First-principles data

DFT-LDA run on PbSnSSe (R-3m), -3% biaxial strain in the (0001) plane finished: calculated energy band gap = 0.00 eV
TASK run on Ag4S3O3 (P1), +2% biaxial strain in the (100) plane, other dimensions held finished: calculated energy band gap = 0.30 eV
HISS run on Zr2Ti2GeSi (P4mm), +2% biaxial strain in the (001) plane finished: calculated energy band gap = 0.00 eV
evGW0@PBEsol run on ZnIn2Se4 (P-42m), -1% biaxial strain in the (001) plane finished: calculated energy band gap = 1.83 eV [experimental value: unstrained ZnIn2Se4 (defect chalcopyrite, I-4): band gap = 1.82 eV (298 K)]
HISS run on Rb2ZrClI3Br2 (Cm), +2% uniaxial strain along [001] finished: calculated energy band gap = 3.34 eV
HSE06 hybrid DFT run on Y2ScCuAg2O6 (C2) finished: calculated energy band gap = 3.62 eV
HSE06 hybrid DFT run on AlB3N4 (P-43m), -1.5% uniaxial strain along [111] finished: calculated energy band gap = 4.94 eV
DFT-LDA run on Zr2RuSi2 (P4/mbm) finished: calculated energy band gap = 0.00 eV
HSE03 run on LuTaS4 (P2/c) finished: calculated energy band gap = 1.58 eV
PBEsol+SOC run on GaSb (Fm-3m) finished: calculated energy band gap = 0.00 eV [experimental value: GaSb (zinc blende, F-43m): band gap = 0.81 eV (0 K, temperature-dependent photoluminescence)]
r2SCAN meta-GGA run on B1 CdO, -1.2% biaxial strain in the (001) plane (remark: doubtful: the gap is so narrow that the bands may be crossed or inverted) finished: calculated energy band gap = 0.05 eV [experimental value: unstrained CdO (rocksalt, Fm-3m): band gap = 0.84 eV (300 K, indirect)]
B3PW91 run on Cu2TeI6 (R-3) finished: calculated energy band gap = 2.24 eV
HSE06 hybrid DFT run on ScZrAg4Ga2 (P-6m2), on the lattice of ScZrPd4Ga2 finished: calculated energy band gap = 0.00 eV
LAK run on Ga4Al2Sb3As3 (P-4m2) finished: calculated energy band gap = 0.88 eV
CAM-B3LYP run on SrH2Se2 (C2/m) finished: calculated energy band gap = 6.78 eV
HISS run on Ta2Ru3VN6 (P-6m2) finished: calculated energy band gap = 0.00 eV
r2SCAN meta-GGA run on HgZrPd (P4/nmm) finished: calculated energy band gap = 0.00 eV
HSE06 hybrid DFT run on ScAlF6 (Fm-3m) finished: calculated energy band gap = 9.20 eV
HISS run on CsPbBiCl6 (P312) finished: calculated energy band gap = 4.84 eV
DFT (PBEsol) run on RuCo5 (Cmmm) finished: calculated energy band gap = 0.00 eV
HISS+SOC run on TiMoCN (R-3m) finished: calculated energy band gap = 0.00 eV
DFT (PBEsol) run on BaCa4Cd (P4/mmm), +3% biaxial strain in the (001) plane finished: calculated energy band gap = 0.00 eV
PBEsol+D3 run on gamma-CsPbI3 (Pnma), -1% biaxial strain in the (001) plane finished: calculated energy band gap = 2.52 eV
HSE12 run on AlB4P3As2 (R3m), at 6 GPa finished: calculated energy band gap = 0.95 eV